Calculated properties

Task: estimate the HSE result for ScCo2Sn [Fm-3m] (at 15 GPa).
Answer: DOS within ~0.2 eV of E_F 0.758 states/eV per atom, spin polarization ratio near the Fermi energy -56.16 % and maximum atom-resolved spin moment 1.407 μB
Measurements on ScCo2Sn (Fm-3m) at ambient pressure find an ordered moment of 0.55 μB (for Co, magnetization at 5 K).

Task: estimate the GGA-PBEsol result for YZr2N3 (yttrium zirconium nitride) [P-3m1, #164].
Answer: DOS within ~0.2 eV of E_F 0.265 states/eV per atom, polycrystalline shear modulus in the Voigt-Reuss-Hill approximation 159.0 GPa, E_Hill 389.2 GPa, elastic modulus C11 435.7 GPa, elastic modulus C12 120.8 GPa and elastic modulus C13 144.6 GPa

Task: estimate the GGA-PBEsol result for intermetallic La4NiIn3 [Pmm2, #25].
Answer: DOS within ~0.2 eV of E_F 0.972 states/eV per atom

Q: What does LDA give for intermetallic Au2AgGa [P4/mmm, #123]?
A: The DOS within ~0.2 eV of E_F is 0.369 states/eV per atom and the mean Fermi speed is 9.386 10⁵ m/s.